First-principles data

## monoclinic PdZrF8 [No. 8]
r2SCAN+rVV10 results
remark: the magnetic order is undecided
magnetization M: 0.00 μ_B/atom

## cubic NiZnAs [No. 216]
r2SCAN+rVV10 results
magnetization M: 0.00 μ_B/atom

## tetragonal Ca2C [No. 136]
r2SCAN+rVV10 results
compression modulus: 51 GPa

## monoclinic Ba3Ni3As4 [No. 12]
r²SCAN results
mean atomic volume: 24.4 A^3/atom

## hexagonal FeAlRh2O6 [No. 187]
r2SCAN+U results
mean atomic volume: 10.2 A^3/atom

## orthorhombic TeO3 [No. 70]
r²SCAN results
shear modulus μ: 26 GPa
tensile modulus: 69 GPa

## orthorhombic Sn3SiO5 [No. 57]
r2SCAN+rVV10 results
magnetization M: 0.00 μ_B/atom

## CrSe [P4/nmm]
r2SCAN+rVV10 results
mean atomic volume: 21.5 A^3/atom
lab value: CrSe (P63/mmc): volume = 17.69 Å³/atom (diffraction)

## orthorhombic VAsO4 [No. 62]
r2SCAN+U results
compression modulus: 98 GPa

## Ta3P [P42/n]
r²SCAN results
crystal density: 14.68 g/cm³
E_compound − E_competing phases: -54 meV atom⁻¹
cohesion energy: 7.48 eV per atom
DOS at EF: 0.50 per eV per atom
lab value: density = 14.746 g/cm³ (X-ray)

## trigonal KLi3Ti2F12 [No. 149]
r²SCAN results
magnetization M: 0.00 μ_B/atom

## Nb3MnP4 [P63/mmc]
r2SCAN+rVV10 results
crystal density: 5.95 g/cm³
E_compound − E_competing phases: 138 meV atom⁻¹
cohesion energy: 5.60 eV per atom
DOS at EF: 0.52 per eV per atom

## rhombohedral Al2CO(01-12) surface [No. 166]
r²SCAN results
ionization potential (IP): 3.36 eV

## monoclinic Mn2Fe3F15 [No. 15]
r²SCAN results
crystal density: 3.76 g/cm³
E_compound − E_competing phases: 18 meV atom⁻¹
cohesion energy: 4.37 eV per atom

## ScIrZnGa [F-43m]
r²SCAN results
crystal density: 9.98 g/cm³
E_compound − E_competing phases: 195 meV atom⁻¹
cohesion energy: 4.43 eV per atom
DOS at EF: 0.45 per eV per atom

## triclinic CuWNO6 [No. 2]
r2SCAN+rVV10 results
calculated smallest direct gap: 1.10 eV

## rhombohedral Y2ZnNiSe5 [No. 160]
r2SCAN+rVV10 results
magnetization M: 0.01 μ_B/atom

## monoclinic CaPd2O2(SeO4) [No. 11]
r²SCAN results
mean atomic volume: 14.0 A^3/atom

## low-temperature phase MnBi [No. 194]
r²SCAN results
shear modulus μ: 26 GPa
tensile modulus: 66 GPa

## tetragonal Ta2Ge [No. 140]
r²SCAN results
magnetization M: 0.00 μ_B/atom

## hexagonal YFeO3 [No. 185]
r²SCAN results
shear modulus μ: 74 GPa
tensile modulus: 194 GPa

## rhombohedral NaMoO2 [No. 166]
r²SCAN results
maximum local moment m_max: 0.75 Bohr magnetons
net magnetization: 0.00 T
abs(P(EF)): 0.00 %
E(lowest non-FM order) − E(FM): -29 meV per magnetic atom

## hexagonal BaMnRuH6 [No. 186]
r²SCAN results
crystal density: 4.19 g/cm³
E_compound − E_competing phases: 109 meV atom⁻¹
cohesion energy: 3.13 eV per atom

## YCoRu [Imma], (103) surface
r²SCAN results
workfunction: 3.49 eV

## rhombohedral NiTcO3 [No. 148]
HSE06 results
heat of formation: -1.52 eV per atom

## rhombohedral Co12Rh3Pt [No. 160]
r²SCAN results
magnetization M: 1.65 μ_B/atom

## tetragonal TlZr2O2(1 1 2) surface [No. 139]
r²SCAN results
workfunction: 3.62 eV

## monoclinic Ca2FeN3 [No. 15]
r²SCAN results
calculated smallest direct gap: 0.26 eV

## cubic VCo(2 2 1) surface [No. 221]
r2SCAN+rVV10 results
workfunction: 4.14 eV

## hexagonal Ti2Nb7WSe14S2 [No. 187]
r2SCAN+rVV10 results
heat of formation: -1.12 eV per atom

## monoclinic Ni3InP5 [No. 10], spin-unpolarized
r2SCAN+rVV10 results
mean atomic volume: 14.6 A^3/atom

## Ag2Zn3SiAs4 [I-42m]
r2SCAN+rVV10 results
mean atomic volume: 20.2 A^3/atom